| Crystal | Symmetry | Theory | Heat of formation [eV atom⁻¹] | experimental value |
|---|---|---|---|---|
| strontium peroxide | C2/c | r²SCAN | -2.09 | SrO2 (I4/mmm): formation enthalpy = -633.6 kJ/mol (298 K, Kubaschewski thermochemical tables) |